DFT results

At the r2SCAN+U level, Mn$_4$F$_{15}$ (P1, no. 1) shows a formation energy of -2.46 eV/atom. At the r2SCANh level, GaAlS3 (Cc) shows a total magnetic moment per atom of 0.00 μB/atom. At the DFT-r2SCAN level, Zr$_4$FeAl$_2$ (Cmmm, no. 65) shows a formation energy of -0.30 eV/atom. At the DFT-r2SCAN level, NaYbO$_2$ (R$\bar{3}$m, no. 166) (remark: the magnetic order is undecided) shows a total magnetic moment per atom of 0.25 μB/atom. Measurements on NaYbO2 (R-3m) find a saturation moment per atom of 0.34 μB (powder, in a saturating field, 0.47 K, high-field magnetization). At the r2SCAN+U level, Ni$_{10}$O$_{11}$ (C2/m, no. 12) shows a largest atom-resolved magnetic moment of 1.75 μ_B, a magnetization of 0.00 T and a ferromagnetic stabilization energy relative to the lowest competing magnetic order of -56.2 meV per magnetic atom. According to r2SCAN+rVV10, CsRbCl$_2$ (P4/mmm, no. 123) has a volume per atom of 31.7 Å³/atom. According to DFT-r2SCAN, Ni$_2$CoSi (F$\bar{4}$3m, no. 216) has a total magnetic moment per atom of 0.49 μB/atom. According to DFT-r2SCAN, LiTbAl$_6$ (Fm$\bar{3}$m, no. 225) has a mass density of 3.78 g/cc, a signed distance to the hull of all other phases (positive above) of 76 meV per atom and a N(E$_F$) of 0.32 per eV per atom. At the DFT-r2SCAN level, Na2Mn2Si2O7 (C2) shows a largest atom-resolved magnetic moment of 3.96 μ_B, a magnetization of 0.00 T and a ferromagnetic stabilization energy relative to the lowest competing magnetic order of -49 meV per magnetic atom. According to DFT-PBE, La2Ni5B4 (C2/m) has a mass density of 7.19 g/cc, a signed distance to the hull of all other phases (positive above) of 37 meV per atom, an atomization energy per atom of 5.64 eV/atom and a N(E$_F$) of 0.53 per eV per atom. At the DFT-r2SCAN level, LuSc$_2$Pt$_4$In (R$\bar{3}$m, no. 166) shows a formation energy of -1.16 eV/atom. At the PBEsol+DMFT at 600 K with a fixed double counting, paramagnetic level, Co$_7$Zn (Im$\bar{3}$m, no. 229) (double counting: fixed, kelvin: 600) shows a paramagnetic DMFT band gap of 0.0 eV, a DMFT quasiparticle mass enhancement m*/m$_b$ of 3.5, a DMFT Sommerfeld coefficient C$_{el}$/T per formula unit of 291.6 mJ/(mol K²), a largest screened local moment along one axis from paramagnetic DMFT of 1.3 μ_B and a maximum instantaneous local moment along a single axis (DMFT) of 1.75 μ_B. At the DFT-r2SCAN level, NbCo$_7$ (Fm$\bar{3}$m, no. 225) shows a formation energy of 0.09 eV/atom. At the DFT-r2SCAN level, CsNaFe$_2$O$_4$ (Pma2, no. 28) shows a formation energy of -1.75 eV/atom. At the DFT-HSE06 level, FeOsCl$_8$ (Immm, no. 71) shows a largest atom-resolved magnetic moment of 3.92 μ_B and a magnetization of 0.00 T. At the r2SCAN+rVV10 level, CoCl2 (P-3m1) shows a total magnetic moment per atom of 0.00 μB/atom. According to DFT-r2SCAN, LaB3O6 (R3) has a r2SCAN high-frequency relative permittivity of 3.61. According to DFT-HSE06, BaPtS (P2$_1$3, no. 198) has a computed min. direct gap of 1.37 eV. At the an optimally tuned hybrid (PBE-based) level, vacancy-ordered double perovskite Rb$_2$PdBr$_6$ (Fm$\bar{3}$m, no. 225) shows a tuned short-range exact-exchange admixture of 36.7 % and a WF spread Ω for the orbital used to tune the hybrid of 3.24 Å². At the DFT-r2SCAN level, Nb$_2$Fe$_3$Si (P6$_3$/mmc, no. 194) shows a largest atom-resolved magnetic moment of 2.28 μ_B, a magnetization of 0.00 T, a magnitude of the spin polarisation of the Fermi-level density of states of 0.0 % and a ferromagnetic stabilization energy relative to the lowest competing magnetic order of -23 meV per magnetic atom. According to PBEsol+DMFT at 600 K, paramagnetic, CrPS3 (C2/m) (double counting: following, kelvin: 600) has a DMFT band gap in the paramagnetic phase of 0.6 eV, a largest screened local moment along one axis from paramagnetic DMFT of 3.9 μ_B and a maximum instantaneous local moment along a single axis (DMFT) of 4.01 μ_B. At the DFT-PBE level, rhombohedral CsGeBr3 (R3m) shows a formation energy of -1.14 eV/atom. According to r2SCAN+rVV10, BiAu$_3$I$_4$Br$_2$ (P$\bar{1}$, no. 2) has a volume per atom of 35.4 Å³/atom. According to r2SCAN+D4, NO2Br (Pmmn) has a formation energy of -0.08 eV/atom.